Calculated properties

1. Ca3BN2Br3 [R32]: PET-MAD-S 1.6 (machine-learned potential) Hill shear modulus 12.56 GPa, E_VRH 31.30 GPa, elastic stiffness constant C11 42.35 GPa, elastic stiffness constant C12 11.82 GPa, elastic stiffness constant C13 11.50 GPa, elastic stiffness constant C33 31.98 GPa
2. 2H-InAs: GGA-PBEsol Hill shear modulus 25.96 GPa, E_VRH 67.55 GPa, elastic stiffness constant C11 94.12 GPa, elastic stiffness constant C12 42.75 GPa, elastic stiffness constant C13 31.51 GPa, elastic stiffness constant C33 110.2 GPa [measured: InAs (F-43m): shear modulus 30.5 GPa (isotropic average), Young's modulus 74 GPa]
3. trigonal Se [P3221]: PBE+D3 Hill shear modulus 14.05 GPa, E_VRH 34.12 GPa, elastic stiffness constant C11 23.90 GPa, elastic stiffness constant C12 6.61 GPa, elastic stiffness constant C13 18.60 GPa [measured: shear modulus 9.2 GPa (trigonal, isotropic value for single-crystal data), Young's modulus 24 GPa, C11 18.6 GPa (trigonal, single crystal, 298 K), C12 6.6 GPa (single crystal), C13 26.2 GPa (hexagonal, single crystal, 300 K)]
4. LaNaTi2O6 [P4/mmm]: GGA-PBE Hill shear modulus 92.57 GPa, E_VRH 236.7 GPa, elastic stiffness constant C11 316.9 GPa, elastic stiffness constant C12 88.85 GPa, elastic stiffness constant C13 121.0 GPa
5. Rb6BiAs [P4/mmm]: GGA-PBE (remark: doubtful) Hill shear modulus 4.67 GPa, E_VRH 12.07 GPa, elastic stiffness constant C11 19.29 GPa, elastic stiffness constant C12 0.96 GPa, elastic stiffness constant C13 8.67 GPa, elastic stiffness constant C33 12.34 GPa
6. WVO4 [Cmmm]: SevenNet-0 (machine-learned potential) (remark: doubtful: it relaxed to a cell whose proportions differ from the given one's by over 8%) Hill shear modulus 49.61 GPa, E_VRH 136.5 GPa, Hill-averaged Poisson ratio 0.376, polycrystalline longitudinal sound velocity 5.887 km s⁻¹, transverse elastic wave velocity in the polycrystal 2.624 km s⁻¹, Debye temperature from elastic constants 390.8 K
7. TiNbO4 [Pmn21]: SevenNet-l3i5 (machine-learned potential) Hill shear modulus 80.95 GPa, E_VRH 214.6 GPa
8. Ga4AlAs3Sb2 [Cm]: SevenNet-l3i5 (machine-learned potential) Hill shear modulus 24.81 GPa, E_VRH 64.18 GPa
9. cubic perovskite BaTiO3: rigid-ion Morse (force field) Hill shear modulus 87.75 GPa, E_VRH 223.2 GPa, elastic stiffness constant C11 227.4 GPa, elastic stiffness constant C12 130.5 GPa, elastic stiffness constant C44 130.5 GPa [measured: Young's modulus 120 GPa (cubic, ceramic, above Tc), C11 214 GPa (cubic), C12 140 GPa (cubic), C44 119 GPa (cubic); BaTiO3 (P4mm): shear modulus 38 GPa (ceramic, 298 K, about 99% dense, ultrasonic)]
10. FePdCo2 [P4/mmm]: EAM (force field) Hill shear modulus 54.10 GPa, E_VRH 146.4 GPa, elastic stiffness constant C11 200.6 GPa, elastic stiffness constant C12 149.2 GPa, elastic stiffness constant C13 147.8 GPa, elastic stiffness constant C33 200.9 GPa
11. GaB3N3P [Pmm2]: PET-OMat-S+D3(BJ) (machine-learned potential) Hill shear modulus 54.19 GPa, E_VRH 139.2 GPa, Hill-averaged Poisson ratio 0.284
12. AlSb [F-43m], in the GaSb lattice: GGA-PBE Hill shear modulus 28.87 GPa, E_VRH 72.94 GPa, elastic stiffness constant C11 78.35 GPa, elastic stiffness constant C12 37.87 GPa, elastic stiffness constant C44 36.63 GPa [measured: unstrained AlSb (F-43m): shear modulus 32.5 GPa (isotropic average), Young's modulus 83 GPa (polycrystal, 298 K), C12 44.2 GPa (single crystal, 298 K, adiabatic); unstrained AlSb (cubic ZnS structure, F-43m): C11 89.4 GPa; unstrained AlSb (sphalerite, F-43m): C44 41.55 GPa (300 K, ultrasonic wave propagation)]
13. TiC [Fm-3m], on the lattice of TiN: PET-OMAD-S (machine-learned potential) Hill shear modulus 169.6 GPa, E_VRH 417.6 GPa, elastic stiffness constant C11 614.2 GPa, elastic stiffness constant C12 81.19 GPa, elastic stiffness constant C44 124.2 GPa, Hill-averaged Poisson ratio 0.231 [measured: unstrained TiC (Fm-3m): Young's modulus 460 GPa (293 K), C44 175 GPa, Poisson's ratio 0.187; unstrained TiC (NaCl structure, Fm-3m): C12 113 GPa; unstrained TiC (cubic, Fm-3m): shear modulus 182 GPa (polycrystal, 293 K), C11 500 GPa (single crystal, 298 K)]
14. Nb5C6 [P63/mcm]: PET-OMat-S (machine-learned potential) Hill shear modulus 124.2 GPa, E_VRH 316.8 GPa, elastic stiffness constant C11 415.0 GPa, elastic stiffness constant C12 120.7 GPa, elastic stiffness constant C13 169.6 GPa, elastic stiffness constant C33 370.5 GPa
15. Cd2ZnSe3 [Imm2]: DFT-LDA Hill shear modulus 20.39 GPa, E_VRH 55.01 GPa, Hill-averaged Poisson ratio 0.349, polycrystalline longitudinal sound velocity 3.917 km s⁻¹, transverse elastic wave velocity in the polycrystal 1.887 km s⁻¹
16. LuInGa2O6 [P-3m1]: GGA-PBEsol Hill shear modulus 77.64 GPa, E_VRH 204.3 GPa, elastic stiffness constant C11 273.2 GPa, elastic stiffness constant C12 138.6 GPa, elastic stiffness constant C13 142.7 GPa, elastic stiffness constant C33 269.4 GPa
17. cubic BAs [F-43m]: DFT-LDA Hill shear modulus 135.5 GPa, E_VRH 309.1 GPa, elastic stiffness constant C11 289.0 GPa, elastic stiffness constant C12 70.77 GPa, elastic stiffness constant C44 156.5 GPa [measured: shear modulus 128 GPa (zinc blende, single crystal, from measured elastic constants), Young's modulus 388 GPa (cubic, single crystal), C11 285 GPa (cubic, single crystal, 298 K), C12 79.5 GPa (cubic, single crystal, 298 K), C44 149 GPa (cubic, single crystal, 298 K)]
18. WC-type NbN: PET-OMat-S (machine-learned potential) Hill shear modulus 210.3 GPa, E_VRH 516.3 GPa, elastic stiffness constant C11 573.2 GPa, elastic stiffness constant C12 181.2 GPa, elastic stiffness constant C13 149.1 GPa, elastic stiffness constant C33 747.0 GPa [measured: NbN (hexagonal epsilon-NbN, P63/mmc): shear modulus 200.5 GPa (ceramic, 300 K, ultrasonic interferometry); NbN (hexagonal): Young's modulus 480 GPa]
19. Pb2HfTaO6 [P4/mmm]: MACE-MPA-0 (machine-learned potential) Hill shear modulus 64.65 GPa, E_VRH 171.9 GPa, elastic stiffness constant C11 299.0 GPa, elastic stiffness constant C12 99.47 GPa, elastic stiffness constant C13 104.5 GPa, elastic stiffness constant C33 294.6 GPa
20. thortveitite (Sc2Si2O7): GGA-PBEsol Hill shear modulus 72.78 GPa, E_VRH 190.7 GPa, Hill-averaged Poisson ratio 0.310, polycrystalline longitudinal sound velocity 8.811 km s⁻¹, transverse elastic wave velocity in the polycrystal 4.626 km s⁻¹ [measured: Young's modulus 229 GPa (beta (type C), ceramic, 300 K, nanoindentation)]
21. CdZnSe2 [P3m1]: Stillinger-Weber (force field) Hill shear modulus 30.09 GPa, E_VRH 77.38 GPa, relative total energy (R3m phase taken as zero) 0.00 meV atom⁻¹, Hill-averaged Poisson ratio 0.286, polycrystalline longitudinal sound velocity 4.250 km s⁻¹, transverse elastic wave velocity in the polycrystal 2.327 km s⁻¹
22. cubic AlP: GGA-PBEsol Hill shear modulus 45.75 GPa, E_VRH 116.8 GPa, energy relative to wurtzite -3.22 meV atom⁻¹, Hill-averaged Poisson ratio 0.276, empirically predicted hardness HV 6.909 GPa [measured: microindentation hardness 5.5 GPa]
23. Co6Ag [P-3m1]: EAM (force field) Hill shear modulus 54.57 GPa, E_VRH 147.3 GPa, elastic stiffness constant C11 230.8 GPa, elastic stiffness constant C12 139.3 GPa, elastic stiffness constant C13 110.3 GPa, elastic stiffness constant C33 289.3 GPa
24. Ni4TiSiO8 [F-43m]: GGA-PBEsol Hill shear modulus 68.40 GPa, E_VRH 185.0 GPa, elastic stiffness constant C11 307.9 GPa, elastic stiffness constant C12 158.6 GPa, elastic stiffness constant C44 64.52 GPa, maximum site-projected spin moment 1.514 Bohr magnetons
25. Li3LaPBi [P3m1]: GGA-PBE Hill shear modulus 29.53 GPa, E_VRH 72.58 GPa, elastic stiffness constant C11 93.39 GPa, elastic stiffness constant C12 18.08 GPa, elastic stiffness constant C13 21.11 GPa
26. MgCd3S2Se2 [P3m1]: PET-OMAD-S (machine-learned potential) Hill shear modulus 13.75 GPa, E_VRH 37.97 GPa, elastic stiffness constant C11 73.24 GPa, elastic stiffness constant C12 46.90 GPa, elastic stiffness constant C13 39.10 GPa, elastic stiffness constant C33 82.08 GPa
27. GeSiO4 [Cmmm]: PET-MAD-S 1.6 (machine-learned potential) Hill shear modulus 180.2 GPa, E_VRH 441.3 GPa
28. Mg2Sn [Fm-3m], on the lattice of Mg2Ge: SevenNet-0 (machine-learned potential) Hill shear modulus 16.91 GPa, E_VRH 47.35 GPa, elastic stiffness constant C11 96.07 GPa, elastic stiffness constant C12 69.84 GPa, elastic stiffness constant C44 20.06 GPa, Hill-averaged Poisson ratio 0.400
29. monoclinic InSe: PBE+D3(BJ) Hill shear modulus 18.67 GPa, E_VRH 47.22 GPa, Hill-averaged Poisson ratio 0.264
30. Mg2Si [Fm-3m]: r2SCAN+SOC Hill shear modulus 51.65 GPa, E_VRH 119.9 GPa, elastic stiffness constant C11 129.3 GPa, elastic stiffness constant C12 23.83 GPa, elastic stiffness constant C44 50.94 GPa [measured: shear modulus 47.6 GPa (single crystal, isotropic average of measured single-crystal elastic constants), Young's modulus 110 GPa (resonant ultrasound), C11 121 GPa (single crystal, 298 K, adiabatic), C12 22 GPa, C44 46.4 GPa]
31. Be3CS [P3m1]: PET-MAD-S 1.6+D3(BJ) (machine-learned potential) (remark: doubtful: it relaxed to a cell whose proportions differ from the given one's by over 8%) Hill shear modulus 52.17 GPa, E_VRH 128.5 GPa, elastic stiffness constant C11 256.1 GPa, elastic stiffness constant C12 102.0 GPa, elastic stiffness constant C13 -9.20 GPa, elastic stiffness constant C33 126.9 GPa
32. Ti2CdSi [I4/mmm]: PET-OMAD-S (machine-learned potential) Hill shear modulus 51.75 GPa, E_VRH 135.8 GPa, max. Γ phonon freq. (computed cell) 311.1 cm-1, total energy with respect to the Pmmm-ordered phase 4.708 meV atom⁻¹